Calculated properties

Calculations on α-Zr in P63/mmc with MS2 yield a V/N of 23.2 Å³/atom. When it is measured, the volume is 23.28 Å³/atom (diffraction).
With PBE, we obtain for CsCl-type RuSi (remark: doubtful) a N(E) within ~0.2 eV of EF of 0.113 states/eV per atom.
With r2SCAN, we obtain for B3V3N8 in P-6, No. 174 a computed band gap of 0.00 eV.
Calculations on ordered Sn0.25Ge0.75Se in Pm, No. 6 (shear strain of +3.38% between the [010] and [001] directions) with GW (G0W0@PBE) yield a computed band gap of 0.83 eV.
With PBEsol, we obtain for WMoO6 in P21 (-2.25% uniaxial strain along [010]) a longest W–neighbour distance in the first coordination sphere of 2.160 Å and a mean transverse strain ε_trans of -0.263 %.
Calculations on Sr2SnS4 in Ama2, No. 40 (+2% strain along [100], no Poisson relaxation) with GLLB-SC yield an electron effective mass m* of 0.58 m0.
With PBE+D3(BJ), we obtain for CuI in P4/nmm, No. 129 (uniaxially strained by +2% along [110]) a strain-induced change in total energy of 0.076 meV/atom and a uniaxial tensile stress (negative in compression) of 0.054 GPa.
Calculations on Li2Fe2PAs in P4mm, No. 99 (AFM stacking of FM (110) layers) with PBEsol yield a net magnetization of 0.00 μB per atom.
With PET-OMat-S (machine-learned potential), we obtain for GaAl2B2N5 in R3m a c44 of 115.6 GPa, a Poisson's ratio (Hill) of 0.288, an empirically predicted hardness HV of 16.62 GPa, a polycrystalline longitudinal sound velocity of 9.650 km/s, an isotropic aggregate VS of 5.266 km/s and an elastic Debye temperature θD of 840.3 K.
Calculations on ordered Sn0.2Si0.8C in Imm2, No. 44 (+1% isotropic strain within the (001) plane) with HSE06@PBE yield a computed Eg (direct) of 1.826 eV.
Calculations on Ti2Ru3RhAl2 in P4/mmm, No. 123 with PET-OMAD-S (machine-learned potential) yield a bulk elastic modulus of 201 GPa.
Calculations on B1 SrS (uniaxially strained by +3% along [001]) with PBEsol+D3(BJ) yield a hole effective mass (harmonic mean over directions) of 0.494 m0, a strain-induced change in total energy of 8.745 meV/atom and a uniaxial tensile stress (negative in compression) of 3.428 GPa.